Formula & Symmetry & System & Method & Remark & Result & experiment \\
\hline
AuAlSn2 & P-3m1 & - & WC & - & theoretical band-gap energy 0.0 eV & - \\
MnS (manganese monosulfide) & Cmc2_1 & strained +4.5% in shear between [100] and [010] & GGA-PBE & - & max. atomic spin moment m_s 3.978 μ_B & unstrained MnS (α, Fm-3m): ordered moment = 5 μB (for Mn, low temperature, neutron diffraction) \\
GeCrTe3 & - & free-standing 2D crystal & HSE06 hybrid DFT & - & EA 4.3 eV & - \\
MgAlSe2I & P2/m & strained +5.4% in shear between [001] and [010] & PBE+D3(BJ) & - & strain energy E_s 2.901 meV atom⁻¹; tangential stress 0.657 GPa & - \\
FeNiAs6 & C2/m & - & GGA-PBE & - & average volume per atom 18 Å3/atom & - \\
rhombohedral graphite (carbon) & - & initial structure: C2/m & DFT-LDA & - & bulk modulus K 159 GPa & C (diamond, Fd-3m): bulk modulus = 444.8 GPa (single crystal, natural isotopic composition, 1.1% 13C, Brillouin scattering) \\
TaVSe5 & Pm & - & GGA-PBE & - & magnetic moment 0.1 Bohr magnetons per atom & - \\
GaAlO3 & Cm & under biaxial strain of +0.75% in the (001) plane & GGA-PBEsol & - & average volume per atom 10 Å3/atom & - \\
NiSbSe4 & P2/m & - & GGA-PBEsol & - & a-axis length 5.134 Å; b lattice parameter 3.725 Å; cell parameter along the c axis 6.514 Å; mass per unit volume 6.619 g/cm3; average nearest-neighbor distance 2.490 Å; β angle of the conventional unit cell 91.48 ° & - \\
ordered Mo0.25W0.75 & Fm-3m & with the lattice vectors of Nb3Mo & MACE-MPA-0 (machine-learned potential) & without LO-TO splitting & highest optical phonon frequency at Γ 173 1/cm & - \\
ordered InGa0.5Al0.5O3 & Cm & under biaxial strain of -2% in the (001) plane & SevenNet-0 (machine-learned potential) & - & strain energy E_s 6.084 meV atom⁻¹; average of the two in-plane principal stresses (tension taken as positive) -4.155 GPa & - \\
GeSi3 & R3m & -1.5% biaxial strain in the (0001) plane & PET-OMat-S (machine-learned potential) & without LO-TO splitting & highest optical phonon frequency at Γ 499 1/cm & Si0.75Ge0.25 (diamond-type random alloy, Fd-3m): highest zone-centre phonon = 502 cm⁻¹ (film, 300 K, Raman scattering) \\
GaSe & - & sheet, +0.8% biaxial strain in its plane & GGA-PBEsol & - & EA 3.9 eV & - \\
Cd2ZnTe3 & Cm & Imm2 order & GGA-PBEsol & - & a-axis length 7.781 Å; b lattice parameter 13.45 Å; cell parameter along the c axis 4.472 Å; mass per unit volume 5.834 g/cm3; average nearest-neighbor distance 2.689 Å & - \\
Bi2S3 & - & sheet, -2% biaxial strain in its plane & SCAN & - & E_vac − E_VBM 6.0 eV & - \\
MnPdNi6 & P4/mmm & - & MACE-MPA-0 (machine-learned potential) & - & lowest optical-branch frequency at the BZ center (negative for an imaginary mode) 129.2 1/cm & - \\